Computed values

| Crystal | Space group | System | experimental value | Method | Remark | Result |
|---|---|---|---|---|---|---|
| rhombohedral NiPtTi2Ge2 | R3m | (11-20) surface, 4.1 Å slab | - | DFT (PBEsol) | - | average nearest-neighbor distance 2.352 Å; film thickness (nucleus to nucleus) 2.185 Å; minimum interatomic distance 2.232 Å |
| wurtzite InN | P6_3mc | (11-20) surface, 3.5 Å slab | - | vdW-DF-cx | - | ionisation energy 5.43 eV |
| monoclinic ordered CoAs0.5Sb0.5 | Cm | - | - | DFT (PBEsol) | - | heat of formation -0.25 eV atom⁻¹ |
| AlGaHfMoO8 | Cm | - | - | DFT (r2SCAN) | - | me* 2.01 m0 |
| trigonal AlGaB4N6 | P3m1 | neutral N vacancy (site 3 of 6), 48-atom supercell, referenced to the pure elements | - | DFT (PBE) | - | ΔEf 4.86 eV |
| rock-salt MgS | Fm-3m | (001) surface, 15.7 Å film | - | DFT (PBE) | - | conduction band minimum below the vacuum level 2.73 eV |
| trigonal AlInCu2O4 | P-3m1 | - | - | DFT (PBEsol) | - | unit-cell edge length a 3.069 Å; unit-cell edge length c 11.54 Å; volumetric mass density 5.875 g/cm^3; average nearest-neighbor distance 1.893 Å; minimum interatomic distance 1.835 Å |
| rhombohedral GaInO3 | R3m | - | GaInO3 (P63/mmc): volume = 11.42 Å³/atom (diffraction) | DFT (r2SCAN) | - | atomic volume 11.5 A^3/atom |
| rhombohedral NbTaLiNaO6 | R3 | neutral Na vacancy, 40-atom supercell, referenced to the pure elements | - | DFT (PBEsol) | - | ΔEf 4.50 eV |
| monoclinic PdTe2 | C2/m | - | - | WC | - | electronic density of states near the Fermi level (within about 0.4 eV) 0.467 states/eV per atom |
| SiGe | Pmma | neutral Si vacancy, 32-atom cell, Si-rich | - | DFT (PBEsol) | - | ΔEf 3.14 eV |
| orthorhombic ordered W0.25Mo0.75Te2 | Pmm2 | neutral Te vacancy (site 3 of 4), cell size N_atoms = 24 | - | rVV10 | - | mean outward relaxation of the nearest neighbours around the defect -0.087 Å; maximum atomic displacement in the host lattice 0.103 Å |
| CsCl-type RuAl | - | - | - | DFT (r2SCAN) | - | electronic density of states near the Fermi level (within about 0.2 eV) 0.780 states/eV per atom; average electron speed at the Fermi level 5.677 10⁵ m/s |
| hexagonal ordered CdS0.5Se0.5 | P6_3mc | (10-10) surface, 3.7 Å slab | - | HSE06@PBE | - | ionisation energy 6.22 eV |
| hexagonal IrMn3 | P6_3/mmc | (10-10) surface, 4.5 Å slab | - | r2SCAN+rVV10 | doubtful | workfunction 5.09 eV |
| rhombohedral NiCaH3 | R-3m | Ti dopant on a Ca site, 1/7 substitution | - | revTPSS | - | electronic density of states near the Fermi level (within about 0.4 eV) 0.201 states/eV per atom; DOS spin polarization near EF 10.20 %; net μ_spin per cell 1.648 Bohr magnetons; highest spin moment of any atom 1.182 Bohr magnetons |
| C14 Al2Hf | - | Zr dopant on a Hf site, 1/12 substitution | - | MS2 | - | electronic density of states near the Fermi level (within about 0.4 eV) 0.344 states/eV per atom |
| monoclinic Fe2SbAsS2 | Pc | - | - | MACE-MPA-0 (machine-learned potential) | - | compression modulus 129 GPa |
| orthorhombic Zn3CdMgSe5 | Imm2 | neutral Cd-on-Zn antisite (site 2 of 3), 30-atom supercell, referenced to the pure elements | - | SevenNet-l3i5 (machine-learned potential) | - | ΔEf 0.21 eV |
| hexagonal ordered Sn0.5Ge0.5 | P6_3mc | (10-10) surface, film thickness: 11.2 Å, termination: H | - | r2SCAN+D3(BJ) | - | conduction band minimum below the vacuum level 3.78 eV |
| K2NiF4-type MnSr2O4 | - | (001) surface, 6.3 Å slab | - | DFT (r2SCAN) | not the ground state | calculated VBM–CBM gap 0.00 eV |
| ZnSiO3 ilmenite | - | - | ZnSiO3 (C2/c): volume = 11.05 Å³/atom (diffraction) | DFT (PBE) | - | atomic volume 9.4 A^3/atom |
| monoclinic Al11La3 | C2/m | Sc dopant on a La site (site 2 of 2), 1/6 substitution | - | DFT (PBEsol) | - | electronic density of states near the Fermi level (within about 0.4 eV) 0.374 states/eV per atom |
| trigonal W2Ta2Se5Te3 | P3m1 | As dopant on a Se site (site 2 of 5), 1/15 substitution | - | PET-OMAD-S (machine-learned potential) | doubtful: it includes the strain energy of another functional's geometry | energy of substitution 1.48 eV |